Calculated properties

Co3MgO4 (P3m1); MACE-MPA-0 (machine-learned potential) (remark: not the ground state); cell volume per atom 12 Å³/atom
Cu2GeSe3 (Cm); PBE+D3(BJ); cell volume per atom 22 Å³/atom [lab value: Cu2GeSe3 (Cc): volume = 21.48 Å³/atom (293 K, diffraction)]
Cd2Te3Zn (I-4m2); PET-MAD-S 1.6 (machine-learned potential); cell volume per atom 33 Å³/atom
C2MoSi (P6_3mc), +2% biaxial strain in the (0001) plane; MACE-MPA-0 (machine-learned potential); cell volume per atom 12 Å³/atom
Ge2Ni3PdSi2 (Pm), +0.8% biaxial strain in the (100) plane; DFT (LDA); cell volume per atom 13 Å³/atom
Ni (Im-3m); r2SCAN+rVV10; cell volume per atom 10 Å³/atom [lab value: Ni (Fm-3m): volume = 10.94 Å³/atom (293 K, diffraction)]
PtS5SeSn2 (Cm), +2% biaxial strain in the (100) plane; PBE+D3(BJ); cell volume per atom 22 Å³/atom
AgIr3Pt (R3m); PET-OMAD-S (machine-learned potential); cell volume per atom 15 Å³/atom
BaOSZn (Cmcm), -2% uniaxial strain along [100]; DFT (LDA); cell volume per atom 18 Å³/atom [lab value: unstrained BaOSZn (Cmcm): volume = 19.47 Å³/atom (240 K, diffraction)]
2H-GaP, +0.8% uniaxial strain along [11-20]; DFT-PBE; cell volume per atom 21 Å³/atom [lab value: unstrained GaP (F-43m): volume = 20.24 Å³/atom (diffraction)]
CNNbTa (R3m); SevenNet-0 (machine-learned potential); cell volume per atom 11 Å³/atom
ordered FeSe0.75Te0.25 (Pmm2), -1% biaxial strain in the (001) plane; DFT-PBEsol; cell volume per atom 15 Å³/atom
CdO6Sn5 (Cm), at 10 GPa; PBE+D3(BJ); cell volume per atom 15 Å³/atom
NbS2Se2W (P3m1), -2.4% biaxial strain in the (0001) plane; GFN1-xTB (tight binding); cell volume per atom 17 Å³/atom
C2Fe3 (I4/mmm), +1% biaxial strain in the (001) plane; MACE-MPA-0 (machine-learned potential); cell volume per atom 9 Å³/atom
BaSrMn2O6 (P-6m2), +2.4% uniaxial strain along [1-100]; MACE-MPA-0 (machine-learned potential) (remark: not the ground state); cell volume per atom 14 Å³/atom
O16Sr2Zr7 (R-3); rigid-ion Morse (force field); cell volume per atom 13 Å³/atom
BrGeI2Rb (Cm), +1.2% uniaxial strain along [001]; PET-OMat-S (machine-learned potential); cell volume per atom 45 Å³/atom
SrSnSe2 (Fd-3m); PET-MAD-S 1.6 (machine-learned potential); cell volume per atom 29 Å³/atom
B4NbTi3 (Pm); DFT-PBE; cell volume per atom 11 Å³/atom
C5Si3Ta2 (P3m1), -0.75% uniaxial strain along [0001]; MACE-MPA-0 (machine-learned potential); cell volume per atom 12 Å³/atom
Na2NbO6Sb (P4/mmm); DFT-PBEsol; cell volume per atom 12 Å³/atom
Ni4Sn13Tb7 (P4/m); DFT-PBE; cell volume per atom 24 Å³/atom
Hf3Ti4N7 (R-3m), at 4 GPa; SCAN; cell volume per atom 10 Å³/atom